How well do first-principles methods describe ZrRuP (Pnma)?

### Debye temperature
| source | value | notes |
|---|---|---|
| measured | 454 K | calorimetric, low-temperature specific heat |
| DFT-r2SCAN | 504 K | calculated |

### Band gap
| source | value | notes |
|---|---|---|
| measured | 0 eV | a metal, no gap |
| vdW-DF-C09 | 0.00 eV | calculated |
| r2SCAN+rVV10 | 0.00 eV | calculated |
| DFT-r2SCAN | 0.00 eV | calculated |
| SCAN | 0.00 eV | calculated |
| DFT-PBE | 0.00 eV | calculated |
| DFT-PBEsol | 0.00 eV | calculated |
| DFT (LDA) | 0.00 eV | calculated |